First-principles data

Crystal & Space group & System & Theory & Result & expt. \\
\hline
ScGaZnO₄ & R3m, #160 & - & PET-MAD-S 1.6+D3(BJ) (machine-learned potential) & lowest optical phonon frequency at Γ (imaginary shown as negative) 103.0 cm-1 & - \\
ScNbGa2 & Pmmm & - & SCAN & calculated energy band gap 0.00 eV & - \\
HfZrSi₄ & P2/c, #13 & - & MACE-MPA-0 (machine-learned potential) & bulk modulus B0 133 GPa & - \\
InAl₃B₂N₆ & Cm, #8 & - & DFT (PBEsol) & average of the 5 shortest interatomic distances from the In site 2.249 Å & - \\
Ba2ZrPbO6 & P4/mmm & - & DFT (r2SCAN) & average volume per atom 15.3 Å³/atom & - \\
cesium scandium double molybdate & P3̄m1, #164 & uniaxial strain ε = +1% along [11̄00] & DFT (PBE) & electron effective mass 1.18 m_e & - \\
silicon(IV) oxide & P6₂22, #180 & [112̄0]–[11̄00] shear strain: +4.5% & DFT (PBE) & strain energy per atom 4.924 meV atom⁻¹; shear component of the stress tensor 2.496 GPa & - \\
WMoSSe₃ & Cm, #8 & - & r2SCAN+rVV10 & hole conductivity effective mass (directional harmonic mean) 0.806 m_e & - \\
ScTe₂Sb₃Se & R3m, #160 & - & PBE+D3(BJ) & density ρ 6.329 g/cm3; avg. NN distance rNN 2.914 Å; lattice parameter a 4.163 Å; c-axis length 39.04 Å; mean first-shell distance ⟨R⟩ for the Sb site 3.341 Å & - \\
Ru6GeAs & R-3m & - & DFT-LDA & E_form 0.20 eV/atom & - \\
In₅P₂As₃ & R3m, #160 & ε_biax = +1.5% in the (112̄0) plane, all other strains zero & DFT (PBEsol) & strain energy per atom 5.099 meV atom⁻¹; average of the two in-plane principal stresses (tension taken as positive) 1.977 GPa & - \\
HfSnSe₄ & Cmmm, #65 & - & DFT-LDA & D(E) averaged from about 0.2 eV below to about 0.2 eV above EF 0.201 states/eV per atom & - \\
YPdSb & F4̄3m, #216 & cell parameters taken from YNiSb & DFT (r2SCAN) & avg. NN distance rNN 2.742 Å; average of the 8 shortest interatomic distances from the Pd site 2.742 Å & - \\
NiO & P42/mmc & - & DFT (PBEsol) & E_form -0.93 eV/atom & NiO (Fm-3m): formation enthalpy = -239.7 kJ/mol (298 K, Kubaschewski thermochemical tables) \\
2H-PbI2 & P-3m1 & +3% biaxial strain in the (0001) plane, other dimensions held & GW (G0W0@PBE) & calculated smallest valence-to-conduction band gap at the same k-point 3.158 eV & unstrained PbI2 (P-3m1): band gap = 2.6 eV (300 K) \\
indium monoantimonide & - & - & DFT (PBEsol) & theoretical Vickers hardness (Hv, empirical model) 3.029 GPa; aggregate compressional wave velocity VP 3.509 km/s; polycrystalline transverse sound velocity 1.878 km/s; Debye temperature from elastic wave velocities 191.7 K & microindentation hardness = 225 kgf/mm², or 2.21 GPa (zinc blende, 20 g load, PMT-3 microhardness tester), longitudinal speed of sound = 3.4 km/s, transverse speed of sound = 1.91 km/s (293 K), Debye temperature = 208 K (zincblende, from elastic constants, referred to 0 K) \\